Computed values

Calculations on ordered HfGe0.5Si0.5O4 in I-4 with GGA-PBEsol yield an a of 4.779 Å, a lattice parameter c of 10.40 Å, a mass density of 8.185 g/cc, an average nearest-neighbor distance ⟨d_NN⟩ of 1.786 Å and an average bond length from Hf to its 4 closest atoms of 2.118 Å.
With GGA-PBE, we obtain for YScGaN3 in P3m1 an a of 3.266 Å and a lattice parameter c of 7.772 Å.
In experiments on TiSi (FeB type, Pnma), the density is 4.34 g/cm³. With GGA-PBEsol, we obtain for TiSi in Cmmm an a of 3.625 Å, a lattice parameter b of 4.116 Å, a lattice parameter c of 3.794 Å, a mass density of 4.456 g/cc, an average nearest-neighbor distance ⟨d_NN⟩ of 2.624 Å and a separation of the closest pair of atoms of 2.624 Å.
With GGA-PBE, we obtain for SnLa2CaO6 in R-3 an a of 6.011 Å and a lattice parameter c of 14.38 Å.
Experimentally, TiSb2 (I4/mcm) has a = 6.653, c = 5.807 Å (293 K, diffraction). Calculations on TiSb2 in I4/mcm with r²SCAN yield an a of 6.702 Å, a lattice parameter c of 5.799 Å, a mass density of 7.432 g/cc, an average nearest-neighbor distance ⟨d_NN⟩ of 2.885 Å and a separation of the closest pair of atoms of 2.878 Å.
With GGA-PBEsol, we obtain for Ga substituting for Sb in MnPtSb in F-43m (1 in 8) an a of 6.099 Å, an average bond length at the dopant site (4 nearest neighbors) of 2.596 Å and a lattice volume change on a per-atom basis of -2.002 %.
Calculations on substitutional Yb on the Ti site (YbTi) in TiO2 in Fd-3m (25% Yb doping) with GGA-PBE yield an a of 8.696 Å, an average bond length at the dopant site (4 nearest neighbors) of 2.076 Å and a lattice volume change on a per-atom basis of 11.17 %.
With GGA-PBE, we obtain for substitutional S on the N site (SN) (next to 3 Ga and 1 In) in ordered In0.5Ga0.5N in Pmn21 (12.5% S doping) an a of 3.492 Å, a lattice parameter b of 6.040 Å, a lattice parameter c of 5.714 Å, an average bond length at the dopant site (4 nearest neighbors) of 2.402 Å and a lattice volume change on a per-atom basis of 9.238 %.